Computed values

With DFT-PBEsol, we obtain for zinc-blende MnTe ((111) biaxial strain, ε = -1.5%) a strain energy E$_s$ of 2.378 meV per atom and an avg. in-plane stress (+ = tension) of -0.776 GPa.
Calculations on SnZnO$_2$ (P2$_1$/m) with HSE06@PBE (remark: doubtful) yield a calculated minimum vertical band gap of 2.279 eV.
Calculations on Fe2C (I4/mcm) with DFT-r2SCAN yield a net magnetization of 1.6 μB/atom. Experimentally, Fe2C (ε) has a saturation moment per atom of 1.15 μB.
Calculations on LaRuCoSi$_2$ (I$\bar{4}$m2) with DFT (LDA) yield a calculated E$_g$ of 0.0 eV.
Calculations on CsRbPb$_2$Br$_6$ (P4/mmm) with DFT-r2SCAN yield a formation energy from the elements of -1.6 eV/atom.
Calculations on GaAl5SbAs5 (Pmm2) (+3% shear strain between [100] and [010]) with PBEsol+D3(BJ) yield a calculated minimum vertical band gap of 0.860 eV.
With HSE12s, we obtain for Nb$_2$Co$_5$NiAl$_4$ (I4/mmm) a mean density of states in a window of roughly ±0.4 eV centred on E$_F$ of 0.291 states/eV per atom.
Calculations on TiTaIrNi$_5$ (Pmm2) ((010) biaxial strain, ε = -0.5%) with HSE12 yield an average volume per atom of 12 Å³ per atom.
With optB86b-vdW, we obtain for L12 Cu$_3$Ag (remark: doubtful) an average electron speed at the Fermi level of 8.589 10⁵ m/s.
Calculations on Nb$_2$Pd$_3$Ag (P4mm) (in the Hf$_2$Pd$_3$Ag lattice) with LAK yield a mean density of states in a window of roughly ±0.2 eV centred on E$_F$ of 0.671 states/eV per atom.
With DFT-HSE06, we obtain for SnNS3 (R-3) a calculated E$_g$ of 0.0 eV.
With r2SCAN+rVV10, we obtain for CTe$_2$ (P4$_2$/mnm) (P = 2 GPa) a mass per unit volume of 4.830 g/cm3, a nearest-neighbor distance averaged over all atoms of 1.904 Å and a mean first-shell distance ⟨R⟩ for the Te site of 1.904 Å.
Calculations on ZrRhPdAg (Pmmm) with DFT-r2SCAN yield a mass per unit volume of 10.40 g/cm3, a nearest-neighbor distance averaged over all atoms of 2.755 Å, a lattice constant a of 3.727 Å, a b-axis lattice constant of 4.059 Å, a length of lattice vector c of 4.309 Å and a mean distance d$_{avg}$ of the 12 nearest atoms from the Ag site of 2.855 Å.
Calculations on HgScAu (Cmcm) with MACE-MPA-0 (machine-learned potential) yield a formation energy from the elements of -0.6 eV/atom.
With HSE06+D3, we obtain for Ga8TeSe4S3 (P3m1) (-0.8% biaxial strain in the (0001) plane) a calculated minimum vertical band gap of 1.103 eV.
Calculations on Ti$_2$Ta$_2$Nb$_2$C$_3$ (C2/m) ((001) biaxial strain, ε = +0.75%) with DFT-PBEsol yield an average volume per atom of 14 Å³ per atom.
With DFT-r2SCAN, we obtain for CsRb$_2$AsO$_4$ (I$\bar{4}$2m) an average electron effective mass of 0.42 m0.
Calculations on Ni6Al5Si (Cmmm) with HSEsol yield a mean density of states in a window of roughly ±0.4 eV centred on E$_F$ of 0.260 states/eV per atom.
With SOGGA, we obtain for AlBiS (Cmc2$_1$) (-3% (001) biaxial strain, out-of-plane dimension fixed) (remark: doubtful) a strain energy E$_s$ of 16.61 meV per atom.
With HSEsol, we obtain for D03-ordered Fe$_3$Al (uniaxially strained by +1.5% along [110], zero transverse strain) a net magnetization of 2.0 μB/atom. Experiment gives unstrained Fe3Al (Fm-3m) a saturation moment per atom of 1.3 μB.
Calculations on a 2D form of AgF (+2% equibiaxial in-plane strain) with LAK yield a conduction band minimum below the vacuum level of 4.8 eV.
Calculations on CaSnSb$_2$O$_8$ (C2/m) with DFT-r2SCAN yield a S-wave velocity of the polycrystalline material of 3.800 km s⁻¹ and a Debye temperature (elastic) of 544.2 K.
With DFT-r2SCAN, we obtain for TiNbSn$_2$As$_2$ (P4mm) an average volume per atom of 20 Å³ per atom.
Calculations on Bi$_2$WO$_6$ (Aea2) ((100) biaxial strain, ε = +2%) with DFT-r2SCAN yield an average volume per atom of 14 Å³ per atom. In experiments on unstrained Bi2WO6 (Pca21), the volume is 13.55 Å³/atom (diffraction).
Calculations on Ba$_2$CoOsO$_6$ (P4/mmm) (ordered, space group P4/mmm, 67% unlike pairs) with DFT-r2SCAN yield a mean density of states in a window of roughly ±0.4 eV centred on E$_F$ of 0.358 states/eV per atom, a degree of spin polarisation around E$_F$ of 30.81 % and a largest local spin magnetic moment μ$_{spin}$ of 2.870 Bohr magnetons.
With PET-OMat-S (machine-learned potential), we obtain for Nb$_2$WS$_4$Te$_2$ (P3m1) (remark: doubtful: it includes the strain energy of another functional's geometry) a formation energy from the elements of -0.7 eV/atom.
With DFT (LDA), we obtain for PtMo$_2$Se$_2$Te$_4$ (P$\bar{6}$m2) ((0001) biaxial strain, ε = -1%) a mean density of states in a window of roughly ±0.2 eV centred on E$_F$ of 0.379 states/eV per atom.
Calculations on FeCo2Ga3 (P4/mmm) with DFT-r2SCAN (remark: doubtful: it relaxed to a cell whose proportions differ from the given one's by over 8%) yield a S-wave velocity of the polycrystalline material of 2.729 km s⁻¹ and a Debye temperature (elastic) of 395.3 K.
With DFT-r2SCAN, we obtain for YNaGe$_2$S$_4$ (P2/m) an average electron effective mass of 0.60 m0.
With DFT-PBEsol, we obtain for MnGeSb$_2$O$_8$ (Cmmm) (remark: not the ground state) a bulk modulus K of 189 GPa.
With DFT-r2SCAN, we obtain for AgGaSO (P1) (ordered, space group P1, 60% unlike pairs) a mass per unit volume of 5.481 g/cm3, a nearest-neighbor distance averaged over all atoms of 2.104 Å, a lattice constant a of 5.793 Å, a b-axis lattice constant of 6.216 Å and a length of lattice vector c of 7.667 Å.
With mBEEF, we obtain for PbS (Cmcm) a reciprocal of the direction-averaged inverse hole effective mass of 0.230 m0. As measured, PbS (halite, Fm-3m) has a hole mass of 0.1 m_e (density-of-states).